Computed values

[PBE] TaNbMoP3 (Amm2) (remark: doubtful: it includes the strain energy of another functional's geometry): E_form = -0.88 eV per atom
[r2SCAN] Hf2Zr2N3 (R3m), (11-20) surface, 6.4 Å film: DOS within ~0.2 eV of EF = 0.578 states/eV per atom
[r2SCAN] wurtzite indium phosphide, (11-20) facet, 6.2 Å thick: ionization potential = 5.70 eV [measured: InP (F-43m): ionisation energy = 5.7 eV (photoemission threshold)]
[PBE] hexagonal close-packed zirconium, (0001) facet, 7.7 Å thick: DOS within ~0.2 eV of EF = 1.770 states/eV per atom
[PBE] orthorhombic ordered Ta0.5Nb0.5P (Imm2): a = 3.323 Å, unit-cell edge length b = 6.677 Å, cell length c = 5.757 Å, volumetric mass density = 8.732 g/cm^3, average nearest-neighbor distance = 2.542 Å, minimum atomic pair distance r_min = 2.542 Å
[PET-OMAD-S (machine-learned potential)] monoclinic PdAu2AgCu2Sn2 (Pm): E_form = -0.14 eV per atom
[PBEsol] orthorhombic Sn2PbCdSeTe3 (Pmmm): a = 4.357 Å, unit-cell edge length b = 6.184 Å, cell length c = 8.662 Å, volumetric mass density = 7.249 g/cm^3, average nearest-neighbor distance = 3.017 Å, Pb–neighbour distance averaged over the 6 closest atoms = 3.148 Å
[PBEsol] tetragonal HfZrSi2O8 (I-4), In_Si center (site 1 of 2), 1 in every 4 substituted (remark: doubtful: it includes the strain energy of another functional's geometry): substitution energy = 6.39 eV
[SCAN] monoclinic Ti3Ta2NbC6 (P2/m) (remark: doubtful: it includes the strain energy of another functional's geometry): energy of mixing ΔE_mix (reference states: TiTaC2 and TiNbC2, both in space group P2/m) = -0.849 meV atom⁻¹
[PBE] tetragonal BaSrTi2O6 (BST50) (P4/mmm), Va_O⁰ center (site 1 of 3), supercell of 30 atoms (remark: doubtful: the moment doesn't fit the electron count, so bands are partly filled on this k-mesh): net spin magnetization integrated over the cell = 0.949 μ_B, largest local magnetic moment (spin contribution) = 0.115 μ_B
[PBEsol] monoclinic Mn2Fe3 (C2/m): volume = 10.7 A^3/atom
[PBEsol] L11 NiCu (R-3m): average electron speed at the Fermi level = 3.299 10⁵ m/s
[MACE-MPA-0 (machine-learned potential)] sinoite (disilicon dinitride oxide), As_O center, 1 in every 6 substituted: substitution energy = 6.91 eV
[PBE+D3(BJ)] 2H-WSSe, 2D form, 3 monolayers (remark: doubtful): ionization potential = 3.70 eV
[LDA] 2H-TaS2 (P63/mmc), sheet, 1 layer: WF = 6.19 eV [measured: TaS2 (P63/mmc): work function = 5.6 eV]
[PBEsol] tetragonal LaSiGeNbO8 (I-4m2): volume = 12.4 A^3/atom